DFT results

DFT (r2SCAN) run on NiPdCoFe₃(010) (No. 8), 3.6 Å film finished: work function = 4.55 eV
DFT (PBE) run on AlGa₃As₂Sb₂(112̄0) (No. 156), 8.4 Å film finished: calculated smallest direct gap = 1.251 eV
DFT (PBE) run on PtCs₂Cl₃I₃(112̄0) (No. 160), 4.0 Å film finished: ionization potential = 5.93 eV
HSE06@PBE run on α-CsCl(110), 8.6 Å film finished: calculated smallest direct gap = 5.562 eV [expt.: bulk CsCl (Pm-3m): band gap = 8.3 eV]
DFT-LDA run on γ-CuBr (F-43m), (110) surface, 10.1 Å film finished: calculated smallest direct gap = 1.200 eV [expt.: bulk CuBr (F-43m): band gap = 3.0 eV]
DFT (r2SCAN) run on Bi₂SnTe₄, I_Te (6-fold site) in a sheet, 6.25% I (remark: doubtful: the moment doesn't fit the electron count, so bands are partly filled on this k-mesh) finished: net spin moment of the cell = 0.778 μB, largest spin moment on one atom = 0.040 μB
DFT (PBEsol) run on ZnCuHf₂Si₄ (No. 115), Al_Zn, 1 in 4 finished: substitution energy = -0.06 eV
DFT (PBEsol) run on Mn3ZnF8 (P2/m) finished: largest spin moment on one atom = 4.499 μB
DFT (PBEsol) run on ZnMnSe₂ (No. 156) finished: formation energy = -0.40 eV per atom
DFT (r2SCAN) run on CaCH2O3Cl (C2/m), neutral C interstitial, 32-atom cell, from the pure elements finished: formation energy = 4.26 eV
DFT (PBEsol) run on Ni₄HfAsP (No. 65) finished: calculated band gap = 0.00 eV
r2SCAN+rVV10 run on In₄Sc₃Y₅N₁₂ (No. 119) finished: formation energy = -1.37 eV per atom
DFT (PBEsol) run on ordered PbSe₀.₅Te₀.₅(112̄0) (No. 166), 4.5 Å film finished: ionization potential = 4.77 eV
DFT (PBEsol) run on ordered Mg₀.₅Zn₀.₅O(112̄0) (No. 160), 6.5 Å film finished: electron affinity = 3.65 eV
DFT-LDA run on B2 RhMn finished: lattice constant a = 2.954 Å, density = 10.17 g/cm³, mean distance to the nearest neighbour = 2.558 Å, shortest distance between two atoms = 2.558 Å [expt.: a = 3.051 Å (β (CsCl type), quenched from 900/550 °C)]
DFT (PBEsol) run on AuCuSb (Pmm2), (010) surface, 6.3 Å film finished: surface energy = 0.80 J/m²
rSCAN run on ordered Cd₀.₅Hg₀.₅Te (No. 160) (remark: doubtful: the gap is so narrow that the bands may be crossed or inverted) finished: calculated smallest direct gap = 0.062 eV
PBE+D3(BJ) run on Mo₂Re₂S₃Se₂Te₃ (No. 8) finished: calculated band gap = 0.00 eV
DFT (r2SCAN) run on NbGe2 (P6222), (0001) surface, 9.1 Å film (remark: doubtful: it includes the strain energy of another functional's geometry) finished: surface energy = 1.92 J/m²
PET-OMAD-S+D3(BJ) (machine-learned potential) run on c-Na₃SbS₄(001), 7.1 Å film finished: surface energy = 0.49 J/m²
DFT (PBE) run on ordered AlP₀.₅As₀.₅(112̄0) (No. 160), 9.9 Å film finished: surface energy = 0.80 J/m²
rev-vdW-DF2 run on Nb(111) (No. 229), 7.6 Å film (remark: doubtful: it includes the strain energy of another functional's geometry) finished: surface energy = 2.67 J/m² [expt.: Nb (Im-3m): mean surface energy = 2.1 J/m² (high temperature, near melting point)]
r2SCAN+D3(BJ) run on B₄N₃P (No. 166), 2D sheet, 5 layers finished: cleavage energy = 0.32 J/m²
DFT-LDA run on Ti₂TaBa₃O₉ (No. 123), Tiᵢ⁰, 30-atom cell finished: density of states within about 0.4 eV of the Fermi level = 0.341 states/eV per atom
DFT (PBE) run on NbAlPb₂O₆ (No. 123) finished: calculated widest gap near the Fermi level = 0.863 eV, calculated gap between filled and empty levels = 0.863 eV
PBE+D3(BJ) run on Ga4SeS3 (P3m1), Cd substituting for Ga (site 3 of 4), 1 in 16 finished: lattice constant a = 3.685 Å, lattice constant c = 15.40 Å, mean distance from the doped site to its 4 nearest neighbours = 2.510 Å, change in volume per atom = 0.104 %
DFT (PBEsol) run on SnZnPd₂La₂ (No. 7), V_Sn⁰, 24-atom cell finished: density of states within about 0.4 eV of the Fermi level = 0.703 states/eV per atom
DFT-LDA run on NiRu(101̄0) (No. 166), 6.0 Å film (remark: doubtful: it includes the strain energy of another functional's geometry) finished: surface energy = 3.07 J/m²
MACE-MPA-0 (machine-learned potential) run on B20 NiSi (P213) finished: volume = 11.2 Å³ per atom [expt.: NiSi (Pnma): volume = 12.10 Å³/atom (diffraction)]
DFT (r2SCAN) run on ordered In₀.₇₅Al₀.₂₅Te (No. 63) finished: hole mass (harmonic mean over directions) = 0.381 m_e
DFT (PBEsol) run on Fe(110) (No. 229), 13.6 Å film finished: work function = 4.71 eV [expt.: work function = 5 eV (single crystal, (110) face)]
DFT (PBEsol) run on FeMgF₄(010) (No. 65), 3.4 Å film finished: surface energy = 0.80 J/m²